SrCrP2O7 (P21/c): theory against experiment

### Volume
| source | value | notes |
|---|---|---|
| r²SCAN+U | 12.87 Å³/atom | calculated |
| expt. | 12.87 Å³/atom | 293 K, diffraction |